DFT results

## trigonal KCsTeSe (P3m1), uniaxial strain ε = +2.4% along [11-20]
r2SCAN results
average electron effective mass: 0.36 m_e

## cubic PtRhScMg (F-43m)
SG4 results
near-Fermi-level density of states (DOS, window half-width ≈ 0.4 eV): 0.498 states/eV per atom

## Ruddlesden-Popper SnSr2O4 (I4/mmm)
PBEsol results
calculated minimum direct energy gap: 3.275 eV
lab value: SnSr2O4 (Cmce): optical gap 4.6 eV (roughly, at an unstated temperature, by optical absorption)

## hexagonal VS (P6_3mc), udud magnetic order
WC results
near-Fermi-level density of states (DOS, window half-width ≈ 0.4 eV): 0.794 states/eV per atom
highest spin magnetic moment among all atomic sites: 1.775 μB
energy with respect to the calculation started from parallel spins: -22.43 meV per V atom

## trigonal V2Mo2STe7 (P3m1)
r2SCAN+D3(BJ) results
near-Fermi-level density of states (DOS, window half-width ≈ 0.4 eV): 0.315 states/eV per atom
DOS spin polarization near EF: 20.01 %
highest spin magnetic moment among all atomic sites: 1.200 μB

## trigonal Zn2Au2Ca3Sb4 (P-3m1), biaxially strained by +2.4% in the (0001) plane
r2SCAN results
perpendicular strain ε⊥ along the (0001) normal: -1.910 %

## CaMnSb2 (P4/nmm), -1.5% biaxial strain in the (001) plane
Hartree-Fock results
magnetization M: 0.00 μ_B/atom

## wurtzite GaP (P63mc), +3% shear strain between [1-100] and [0001]
EV93 results
directional harmonic mean hole mass ⟨1/mh*⟩⁻¹: 0.333 m_e
lab value: unstrained GaP (F-43m): hole mass 0.67 m_e (300 K)

## VOCl, sheet
BLYP results
magnetization M: 0.67 μ_B/atom

## tetragonal GaAu2AsSe4 (I-4)
SCAN+rVV10 results
enthalpy of formation: -0.04 eV atom⁻¹

## monoclinic TaV2C2 (C2/c), cell parameters taken from Zr2TaC2
PBEsol results
bulk modulus B0: 33 GPa

## ZrIn2Ga (I4/mmm)
r2SCAN results
lattice parameter a: 4.107 Å
c: 9.782 Å
D_calc: 7.862 g/cm³
mean nearest-neighbour distance: 2.904 Å

## hexagonal Al3MnNiPtZr3 (P-6)
r2SCAN results
elastic modulus C44: 94.29 GPa
Poisson's ratio from the Hill-averaged bulk and shear moduli: 0.306
polycrystalline P-wave velocity: 5.711 km/s
polycrystalline shear wave velocity: 3.022 km/s
Debye temperature (elastic): 395.3 K

## Fe2Pt (Fd-3m), spins parallel
HSE06 results
highest spin magnetic moment among all atomic sites: 2.954 μB

## rhombohedral Pb2Rb2AsP (R3m)
GW (G0W0@PBE) results
calculated minimum direct energy gap: 0.725 eV

## trigonal Al4Cu2AgIr (P3m1)
HSE06 results
remark: doubtful: it includes the strain energy of another functional's geometry
enthalpy of formation: -0.43 eV atom⁻¹

## monoclinic C6H3Cl2NO2 (P2_1/m), 2 GPa
r2SCAN+D3(BJ) results
V/N: 11.1 Å³ per atom
lab value: C6H3Cl2NO2 (P21/m) at ambient pressure: volume 13.26 Å³/atom (293 K, diffraction)

## tetragonal Pd4La2P3 (I-4m2)
HISS+SOC results
near-Fermi-level density of states (DOS, window half-width ≈ 0.2 eV): 0.184 states/eV per atom

## trigonal Cu4Pt3Ta3 (P3m1), cell parameters taken from Ta3Co3Cu4
PBEsol results
near-Fermi-level density of states (DOS, window half-width ≈ 0.2 eV): 0.549 states/eV per atom

## SrCu6F8 (R-3), +0.75% biaxial strain in the (0001) plane
r2SCAN results
remark: doubtful
directional harmonic mean hole mass ⟨1/mh*⟩⁻¹: 5.374 m_e

## Fe4Ir2GaSi (P-4m2)
vdW-DF-cx results
near-Fermi-level density of states (DOS, window half-width ≈ 0.2 eV): 0.509 states/eV per atom
DOS spin polarization near EF: -25.15 %
highest spin magnetic moment among all atomic sites: 2.787 μB

## AgCuHgSnSe4 (Ama2)
r2SCAN results
near-Fermi-level density of states (DOS, window half-width ≈ 0.4 eV): 0.251 states/eV per atom
configurational energy (I-4 ordering taken as zero): 46.03 meV atom⁻¹

## monoclinic Pb2Sn2SeTe3 (C2/m)
PET-MAD-S 1.6 (machine-learned potential) results
shear modulus (VRH average): 21.32 GPa
E_VRH: 54.39 GPa
Poisson's ratio from the Hill-averaged bulk and shear moduli: 0.276
polycrystalline P-wave velocity: 3.112 km/s
polycrystalline shear wave velocity: 1.731 km/s
Debye temperature (elastic): 179.9 K

## CuCr2Se4 (Fd-3m)
PBEsol results
magnetization M: 0.74 μ_B/atom
lab value: saturation moment per atom 0.706 μB (normal spinel)

## rhombohedral VTiN2 (R-3m), uniaxial strain ε = -2.4% along [11-20]
r2SCAN results
c: 14.50 Å
D_calc: 5.871 g/cm³
mean nearest-neighbour distance: 2.067 Å
minimum first-shell distance around Ti: 2.077 Å
longest Ti bond length in the first coordination shell: 2.099 Å
average lateral strain: 0.608 %

## trigonal InSiO3 (P-31m), uniaxial strain ε = -3% along [1-100]
PBEsol results
directional harmonic mean hole mass ⟨1/mh*⟩⁻¹: 0.954 m_e
strain energy: 7.379 meV atom⁻¹
stress along the uniaxial loading direction (positive for tension): -5.630 GPa

## hexagonal AlGaRh2Hf2 (P-6m2)
PBEsol results
elastic modulus C33: 160.4 GPa
elastic modulus C44: 35.28 GPa
Poisson's ratio from the Hill-averaged bulk and shear moduli: 0.359
polycrystalline P-wave velocity: 4.443 km/s
polycrystalline shear wave velocity: 2.086 km/s
Debye temperature (elastic): 277.3 K

## InAl5PSb5 (P3m1)
MACE-MPA-0 (machine-learned potential) results
V/N: 29.1 Å³ per atom

## orthorhombic AlCd2AgS4 (Ama2)
HSE06 results
enthalpy of formation: -0.75 eV atom⁻¹

## orthorhombic Pb4SSe2Te (F222)
PET-OMAD-S (machine-learned potential) results
minimum optical phonon frequency ω_min at the Γ point (imaginary modes negative): -49.78 cm-1

## hexagonal CuLa (P6_3/mmc)
WC results
enthalpy of formation: -0.07 eV atom⁻¹

## hexagonal Xe (P6_3/mmc)
SCAN+rVV10 results
V/N: 57.7 Å³ per atom